Task: estimate the r2SCAN result for Ta2AlC (space group R3m).
Answer: volume 14.3 Å³/atom

Task: estimate the rSCAN result for tetragonal yttrium dicarbide (space group I4/mmm, no. 139) (biaxial ε∥ = +1%, (001) plane).
Answer: D(E) averaged from about 0.2 eV below to about 0.2 eV above EF 0.247 states/eV per atom, average Fermi velocity 9.537 10⁵ m/s, strain-induced change in total energy 2.106 meV/atom and average in-plane stress (σxx + σyy)/2 (tensile > 0) 2.520 GPa

Task: estimate the MACE-MPA-0 (machine-learned potential) result for Rh3Cu (space group P4/mmm, no. 123).
Answer: formation energy 0.04 eV atom⁻¹

Q: What does PBEsol give for TiV3Ru4 (space group P4/mmm, no. 123)?
A: The bulk modulus is 265 GPa.

Q: What does PBEsol give for TaRuCu2 (space group I4/mmm, no. 139)?
A: The volume is 13.4 Å³/atom.

Task: estimate the MACE-MPA-0 (machine-learned potential) result for LaZnAsN (space group R3m, no. 160) (remark: doubtful: it relaxed to a cell whose proportions differ from the given one's by over 8%).
Answer: bulk modulus 60 GPa

Q: What does PBEsol give for Hg2CdZnO4 (space group I-42m, no. 121)?
A: The volume is 15.5 Å³/atom.

Task: estimate the r2SCAN result for KGaSi (space group P6_3/mmc, no. 194).
Answer: calculated lowest direct band-gap energy E_dir 0.781 eV

Q: What does LDA give for krypton (space group P6_3/mmc, no. 194) (at 1 gigapascals)?
A: The calculated E_gap is 6.94 eV.
In the lab, Kr (solid) at ambient pressure shows a band gap of 11.6 eV (direct).

Q: What does PBEsol give for Ba2LaAuO6 (space group Fm-3m, no. 225) (remark: doubtful)?
A: The directional harmonic mean hole mass ⟨1/mh*⟩⁻¹ is 2.274 m₀.

Task: estimate the HSE06 result for RbLi2Bi (space group R3m, no. 160) (remark: doubtful: it includes the strain energy of another functional's geometry).
Answer: formation energy -0.55 eV atom⁻¹

Task: estimate the HSE06 result for gallium(III) sulfide (space group Imm2, no. 44).
Answer: calculated E_gap 2.64 eV
In experiments on Ga2S3 (Cc), the band gap is 3.2 eV.

Task: estimate the r2SCAN result for Ba3SrTa2O9 (space group P-3m1, no. 164) (biaxial ε∥ = +2%, (0001) plane).
Answer: volume 15.8 Å³/atom
Measurements on unstrained Ba3SrTa2O9 (P63/mmc) find a volume of 16.34 Å³/atom (diffraction).

Task: estimate the HISS result for CdGa4P4Se (space group R3m, no. 160).
Answer: volume 21.4 Å³/atom

Task: estimate the HSE06+D3 result for cyanogen (space group Pbca, no. 61).
Answer: minimum optical phonon frequency ω_min at the Γ point (imaginary modes negative) 39.09 cm⁻¹

Q: What does HSEsol give for Y3Ga5O4 (space group C2, no. 5)?
A: The calculated E_gap is 0.00 eV.

Q: What does r2SCAN give for B5P3Sb2 (space group R3m, no. 160) (remark: doubtful: the gap is so narrow that the bands may be inverted)?
A: The directional harmonic mean hole mass ⟨1/mh*⟩⁻¹ is 0.279 m₀.

Task: estimate the r2SCAN+rVV10 result for CdGe2Cl6 (space group C2/m, no. 12).
Answer: average distance from the Cl site to its 3 nearest neighbors 2.708 Å

Task: estimate the SCAN+rVV10 result for CdHg3Te4 (space group Amm2).
Answer: formation energy -0.16 eV atom⁻¹

Q: What does PBEsol give for BaBiO2Br (space group I4mm)?
A: The minimum optical phonon frequency ω_min at the Γ point (imaginary modes negative) is 63.27 cm⁻¹, the average high-frequency dielectric constant is 5.220, the directionally averaged long-wavelength refractive index is 2.285 and the linear birefringence (e-ray index minus o-ray index) is -0.238.

Task: estimate the WC result for CdMg3ZnS2Te3 (space group Cm, no. 8).
Answer: CBM effective mass 0.15 m₀

Task: estimate the HSE06 result for Li3H3I2ClBr3 (space group Cm, no. 8).
Answer: calculated lowest direct band-gap energy E_dir 5.231 eV

Q: What does r2SCAN give for TaWIr10 (space group C2/m, no. 12)?
A: The average distance from the W site to its 12 nearest neighbors is 2.720 Å.

Q: What does LDA give for LiAgGa2S4 (space group I-42m, no. 121) (biaxial ε∥ = +1.2%, (001) plane)?
A: The volume is 19.9 Å³/atom.

Task: estimate the PET-OMat-S (machine-learned potential) result for AgSiSb (space group R3m, no. 160).
Answer: bulk modulus 42 GPa

Q: What does PET-OMat-S (machine-learned potential) give for TiMo5 (space group Cmmm, no. 65) (at the lattice parameters of VMo5)?
A: The minimum optical phonon frequency ω_min at the Γ point (imaginary modes negative) is 187.0 cm⁻¹.

Q: What does r2SCAN give for tetragonal SrTiO3 (space group I4/mcm)?
A: The volume is 11.9 Å³/atom.
In experiments on it, the volume is 11.84 Å³/atom (diffraction).

Task: estimate the LDA result for Ge3SnSeTe3 (space group P4/mmm, no. 123) (remark: doubtful: it includes the strain energy of another functional's geometry).
Answer: formation energy -0.10 eV atom⁻¹

Task: estimate the r2SCAN+rVV10 result for In2SnSi3O11 (space group P1, no. 1).
Answer: formation energy -2.32 eV atom⁻¹

Q: What does r2SCAN give for Ti6PtSn (space group Pm-3, no. 200)?
A: The density ρ is 7.443 g cm⁻³, the average nearest-neighbor distance is 2.556 Å, the a-axis length is 5.118 Å and the average distance from the Sn site to its 12 nearest neighbors is 2.885 Å.

Q: What does PBEsol give for PdNiGe (space group P4/nmm)?
A: The (ρλ)_c is 32.05 10⁻¹⁶ Ω m².

Q: What does PET-MAD-S 1.6+D3(BJ) (machine-learned potential) give for LiGeP (space group P3m1, no. 156)?
A: The volume is 18.4 Å³/atom.